Calculated properties

GFN1-xTB (tight binding) predicts that h-BN (P63/mmc) (-1.2% uniaxial strain along [11-20]) has a mean atomic volume of 9.1 Å³ per atom. In the lab, unstrained BN (P63/mmc) shows a volume of 9.04 Å³/atom (diffraction).
PBEsol predicts that Nb3VO8 (Cmmm) (-3% uniaxial strain along [010]) (remark: not the ground state) has a mean atomic volume of 11.1 Å³ per atom.
PET-OMat-S (machine-learned potential) predicts that Ti2GeSi3 (P2/c) has a mean atomic volume of 14.7 Å³ per atom.
r²SCAN predicts that Ca2TaSnO6 (P4/mmm) has a mean atomic volume of 13.0 Å³ per atom.
LDA gives hexagonal Ni2Si (at 6 GPa) a mean atomic volume of 10.1 Å³ per atom. Experimentally, Ni2Si (P63/mmc) at ambient pressure has a volume of 10.22 Å³/atom (diffraction).
PBEsol predicts that BeGeCTe (I2_12_12_1) (+1.5% biaxial strain in the (010) plane) has a mean atomic volume of 16.8 Å³ per atom.
RPBE gives SnZrGe2 (P-4m2) a mean atomic volume of 31.4 Å³ per atom.
PET-OMAD-S (machine-learned potential) gives SrSnPb2 (P4/mmm) (at 0.5 GPa) a mean atomic volume of 29.0 Å³ per atom.
PBE gives Al3BAs4 (P-43m) a mean atomic volume of 21.0 Å³ per atom.
PET-MAD-S 1.6 (machine-learned potential) gives chalcopyrite ZnSiP2 (I-42d) a mean atomic volume of 18.9 Å³ per atom.
PBEsol gives Mg3ZnO4 (R-3m) a mean atomic volume of 9.4 Å³ per atom.
PBEsol predicts that Pt2TlZn (P4/mmm) has a mean atomic volume of 16.3 Å³ per atom.